Calculated properties

formula	space group	functional	remark	result	measured
Ag$_{4}$HfTe$_{4}$	I$\bar{4}$2m	HSE06	-	electronic contribution to the dielectric constant 7.26; refractive index 2.69; double refraction 0.004; reflectance in the transparent region below the gap 0.210; electronic polarizability 43.0 Å³ per formula unit	-
Sc$_{3}$CrS$_{6}$	R$\bar{3}$	HSE06	-	electronic contribution to the dielectric constant 7.31; refractive index 2.70; double refraction 0.014; reflectance in the transparent region below the gap 0.212; electronic polarizability 32.7 Å³ per formula unit	-
HfTiS4	C2/m	HSE06	-	electronic contribution to the dielectric constant 8.93; refractive index 2.99; double refraction 0.974; reflectance in the transparent region below the gap 0.249; electronic polarizability 21.7 Å³ per formula unit	-
beta-TeO$_{2}$	Pbca	HSE06	-	electronic contribution to the dielectric constant 4.30; refractive index 2.07; double refraction 0.375; reflectance in the transparent region below the gap 0.122; electronic polarizability 5.73 Å³ per formula unit	refractive index = 2.18 (tellurite, orthorhombic, at 671 nm), size of the birefringence = 0.35 (tellurite, single crystal, at 671 nm); TeO2 (alpha, tetragonal paratellurite, P41212): electronic permittivity = 5.38 (single crystal, along c, 300 K, FT-IR reflectance)
Fe$_{2}$SiO$_{4}$	R$\bar{3}$	r2SCAN+U and HSE06	-	electronic contribution to the dielectric constant 3.86; lattice contribution to the permittivity ε$_{latt}$ 6.20; refractive index 1.97; double refraction 0.025; reflectance in the transparent region below the gap 0.106; electronic polarizability 8.18 Å³ per formula unit	Fe2SiO4 (Pnma): electronic permittivity = 3.5 (along b, 295 K, oscillator fit to polarized infrared reflectance); Fe2SiO4 (fayalite, Pnma): refractive index = 1.85 (approximate mean index), size of the birefringence = 0.05 (at 589 nm)
CaNiSi$_{2}$O$_{6}$ clinopyroxene	-	HSE06	-	electronic contribution to the dielectric constant 3.03; refractive index 1.74; double refraction 0.037; reflectance in the transparent region below the gap 0.073; electronic polarizability 10.5 Å³ per formula unit	refractive index = 1.7513 (clinopyroxene, at 589 nm, middle principal value)
Cd2OS	Cm	r²SCAN	-	electronic contribution to the dielectric constant 6.16; lattice contribution to the permittivity ε$_{latt}$ 5.09; refractive index 2.48; double refraction 0.041; reflectance in the transparent region below the gap 0.181; electronic polarizability 12.1 Å³ per formula unit	-
Mg6HfO8	Fm-3m	r²SCAN	-	electronic contribution to the dielectric constant 3.15; lattice contribution to the permittivity ε$_{latt}$ 8.43; refractive index 1.78; double refraction 0.000; reflectance in the transparent region below the gap 0.078; electronic polarizability 15.7 Å³ per formula unit	-
SbAsO$_{4}$	P2$_{1}$/m	HSE06	-	electronic contribution to the dielectric constant 3.73; refractive index 1.93; double refraction 0.226; reflectance in the transparent region below the gap 0.101; electronic polarizability 9.97 Å³ per formula unit	-
Cs3BP2	C2/c	HSE06	-	electronic contribution to the dielectric constant 4.25; refractive index 2.06; double refraction 0.354; reflectance in the transparent region below the gap 0.120; electronic polarizability 26.8 Å³ per formula unit	-
SrCa8Sb6	R-3	r2SCAN and r2SCAN+rVV10	-	electronic contribution to the dielectric constant 7.50; lattice contribution to the permittivity ε$_{latt}$ 6.28; refractive index 2.74; double refraction 0.112; reflectance in the transparent region below the gap 0.216; electronic polarizability 84.1 Å³ per formula unit	-
orthorhombic LiTiO(PO$_{4}$)	-	HSE06	-	electronic contribution to the dielectric constant 3.36; refractive index 1.83; double refraction 0.151; reflectance in the transparent region below the gap 0.086; electronic polarizability 8.96 Å³ per formula unit	-
Ba$_{2}$In$_{2}$O$_{5}$	C2/c	r²SCAN	has imaginary modes	electronic contribution to the dielectric constant 4.34; refractive index 2.08; double refraction 0.092; reflectance in the transparent region below the gap 0.124; electronic polarizability 18.8 Å³ per formula unit; highest longitudinal-optic (LO) polar mode frequency 666 1/cm	-
SrSnO$_{3}$	Imma	HSE06	-	electronic contribution to the dielectric constant 3.80; refractive index 1.95; double refraction 0.017; reflectance in the transparent region below the gap 0.103; electronic polarizability 7.64 Å³ per formula unit	-
rock-salt YN	Fm-3m	r²SCAN	-	electronic contribution to the dielectric constant 9.56; lattice contribution to the permittivity ε$_{latt}$ 69.4; refractive index 3.09; double refraction 0.000; reflectance in the transparent region below the gap 0.261; electronic polarizability 5.19 Å³ per formula unit	-
alunite (KAl$_{3}$(SO$_{4}$)$_{2}$(OH)$_{6}$)	-	HSE06	-	electronic contribution to the dielectric constant 2.47; refractive index 1.57; double refraction 0.021; reflectance in the transparent region below the gap 0.049; electronic polarizability 19.1 Å³ per formula unit	size of the birefringence = 0.02 (alunite, at 589 nm, uniaxial positive)